Simulation summary

* BaZrN2 (P4/nmm), -1.5% uniaxial strain along [001]: TASK (remark: doubtful) electron effective mass 0.33 m_e
* AsO2 (No. 53), at 1.5 GPa: r2SCAN-L density of states within about 0.4 eV of the Fermi level 0.023 states/eV per atom
* VGaO4 (No. 88): PBEsol (remark: doubtful) hole mass (harmonic mean over directions) 3.060 m_e
* AlCsTe2 (No. 40): r2SCAN volume 46.4 Å³/atom
* AlGaPd2Cd4 (No. 187): PBEsol formation energy -0.34 eV/atom
* BiLaMg2O6 (No. 146): PBEsol bulk modulus 109 GPa
* Ta5Ga3 (I4/mcm): PBEsol formation energy -0.29 eV/atom [experiment: formation enthalpy = -226.4 kJ/mol (powder, direct synthesis calorimetry at 1373 K)]
* Y4Sb3Bi (No. 47): r2SCAN density of states within about 0.4 eV of the Fermi level 0.111 states/eV per atom, energy relative to the I4/mmm order -0.483 meV/atom
* MgCdZn2O4 (R3m): MACE-MPA-0 (machine-learned potential) volume 13.4 Å³/atom
* K2PdF6 (Fm-3m): PET-MAD-S 1.6 (machine-learned potential) volume 15.3 Å³/atom [experiment: K2PdF6 (P-3m1): volume = 14.68 Å³/atom (diffraction)]
* Pd2B (P63/mmc): HSE06 volume 12.4 Å³/atom [experiment: Pd2B (Pnnm): volume = 12.47 Å³/atom (diffraction)]
* IrUSi2 (No. 71): PET-OMat-S (machine-learned potential) bulk modulus 150 GPa
* Fe2UP2 (No. 129): MACE-MPA-0 (machine-learned potential) lowest optical phonon at the zone centre (negative if imaginary) 62.00 cm⁻¹
* K3AsP2 (No. 15), -0.8% uniaxial strain along [100]: PBEsol volume 32.2 Å³/atom
* CuNi2 (No. 164): PBEsol orbital moment of the most magnetic element 0.039 μB
* ordered CaS0.25Se0.75 (No. 65): HSE06 calculated band gap 3.07 eV